| formula | space group | system | theory | remark | atomic volume [Å^3/atom] | measured |
|---|---|---|---|---|---|---|
| tetragonal AgZn2GaTe4 | I-42m, no. 121 | - | LDA | - | 27.9 | - |
| rhombohedral RuCuBi2O6 | R3, no. 146 | - | optPBE-vdW | not the ground state; doubtful | 13.7 | - |
| trigonal Sc2In3Ga3N8 | P3m1, no. 156 | - | GGA-PBEsol | - | 13.6 | - |
| SbAsO2F2 | P1 | - | HSE06+D3(BJ) | - | 16.9 | - |
| Cs2SnBr2Cl2I2 | Fmmm | - | PET-OMat-S+D3(BJ) (machine-learned potential) | - | 37.6 | - |
| A-type Y2O3 | P-3m1, no. 164 | - | vdW-DF-cx | - | 13.4 | Y2O3 (Ia-3): volume 14.87 Å³/atom (diffraction) |
| tetragonal MgSc2Pd3 | P4/mmm, no. 123 | - | HISS | doubtful: it relaxed to a cell whose proportions differ from the given one's by over 8% | 17.3 | - |
| monoclinic In2GaAlP4 | Cm, no. 8 | - | GGA-PBEsol | - | 22.7 | - |
| tetragonal Nb2CoIr | P4/mmm, no. 123 | - | LDA | - | 14.4 | - |
| delafossite AgInO2 | R-3m | - | r²SCAN | - | 14.8 | volume 14.63 Å³/atom (diffraction) |
| orthorhombic Ti2W2Co2CuPt | Fmmm, no. 69 | - | r²SCAN | - | 13.6 | - |
| cubic Y3InO | Pm-3m, no. 221 | - | MACE-MPA-0 (machine-learned potential) | - | 22.4 | - |
| Al4Te2SeS | R3m | - | r2SCAN+D3(BJ) | - | 27.0 | - |
| tetragonal SrCa2NSb | P4/mmm, no. 123 | - | HSE | - | 24.6 | - |
| ScCuOS | P4/nmm | at 5 GPa | GGA-PBEsol | - | 12.6 | - |
| monoclinic NiAgO2 | P2/m, no. 10 | - | PET-OMAD-S (machine-learned potential) | - | 11.3 | NiAgO2 (R-3m): volume 11.45 Å³/atom (diffraction) |
| rhombohedral Ge3Sn2S3Se2 | R3m, no. 160 | at 2 gigapascals | HSE | - | 22.5 | - |
| rhombohedral GeCrTe3 | R-3, no. 148 | - | r2SCAN+rVV10 | - | 28.3 | volume 27.36 Å³/atom (270 K, diffraction) |
| trigonal NaScSe2 | P-3m1, no. 164 | - | PET-OMat-S (machine-learned potential) | - | 23.7 | - |
| rhombohedral CuInAl3GaO8 | R3m, no. 160 | - | HSE | - | 10.1 | - |
| TaNbAsN | Pmm2 | - | GGA-PBEsol | - | 13.9 | - |
| PtPd2Li | P4/mmm | - | r2SCAN-L | - | 14.5 | - |
| Sr2FeAuO6 | R-3 | - | HSE | not the ground state; doubtful | 12.2 | - |
| trigonal Ga4N3As | P3m1, no. 156 | +3% equibiaxial strain in (10-10) | SevenNet-l3i5 (machine-learned potential) | - | 14.1 | - |